Calculated properties

* In3AsTeSe2 [Cm]: HSE06 + spin-orbit coupling 600 K intrinsic carrier concentration 4.1e+14 per cm³, 900 K intrinsic carrier concentration 3.1e+16 per cm³
* CsAuO [I4/mmm]: r2SCAN and r2SCAN+rVV10 highest infrared-active longitudinal optical mode frequency 568 cm⁻¹
* scandium thiophosphate [P-1], hole carriers: r2SCAN + spin-orbit coupling thermoelectric power at 900 K and a carrier density of 1e+18 cm⁻³ 757 μV K⁻¹, thermoelectric power at 900 K and a carrier density of 1e+19 cm⁻³ 559 μV K⁻¹, thermoelectric power at 900 K and a carrier density of 1e+20 cm⁻³ 362 μV K⁻¹, thermoelectric power at 900 K and a carrier density of 1e+21 cm⁻³ 175 μV K⁻¹
* Ag4SnP10 [R3m], temp. 600 K: DFT (r2SCAN) (remark: metallic, and in good metals electrons carry most of the heat; the lattice part leaves out scattering by electrons, so may be too high) a-axis phonon thermal conductivity κph 1.1 W m⁻¹ K⁻¹, phonon thermal conductivity along b 1.1 W m⁻¹ K⁻¹, phonon thermal conductivity parallel to c 1.4 W m⁻¹ K⁻¹
* Na5NpO6 [C2/m], hole carriers: r2SCAN + spin-orbit coupling (remark: The undoped crystal's own electrons and holes change the coefficient by 10 μV/K or more up to 10¹⁹ per cm³ at 900 K, and the second set's often at heavier doping and lower temperature too. Those values hang on the gap, and on giving electrons and holes the same relaxation time. r2SCAN usually makes a gap too narrow. HSE06 gives these bands a gap of 2.94 eV; The holes are so heavy that they may hop rather than move in bands, which the calculation assumes) thermoelectric power at 600 K and a carrier density of 1e+18 cm⁻³ 850 μV K⁻¹, thermoelectric power at 600 K and a carrier density of 1e+19 cm⁻³ 651 μV K⁻¹, thermoelectric power at 600 K and a carrier density of 1e+20 cm⁻³ 453 μV K⁻¹, thermoelectric power at 600 K and a carrier density of 1e+21 cm⁻³ 253 μV K⁻¹
* In3SnO6 [R-3], temp. 600 K: DFT (r2SCAN) (remark: metallic, and in good metals electrons carry most of the heat; by r2SCAN, their part is 44 W/(m K) at 300 K; the lattice part leaves out scattering by electrons, so may be too high) κL along a in a single 100 nm grain 2.0 W m⁻¹ K⁻¹, κL along b in a single 100 nm grain 2.0 W m⁻¹ K⁻¹, intragrain lattice thermal conductivity along c for a grain size of 100 nm 1.6 W m⁻¹ K⁻¹
* 2H-MoSe2 [P63/mmc]: r2SCAN+rVV10 and r2SCAN vibrational frequency with the highest IR intensity 287 cm⁻¹, intensity of the strongest IR band 85.4 km/mol, total infrared intensity 95.3 km/mol, highest infrared-active longitudinal optical mode frequency 354 cm⁻¹
* zircon-type ScVO4 [I41/amd]: DFT (r2SCAN) (remark: without LO-TO splitting) maximum zone-center phonon frequency (no LO-TO splitting) 939 cm⁻¹ [measured: highest zone-centre phonon 914.2 cm⁻¹ (powder, Raman)]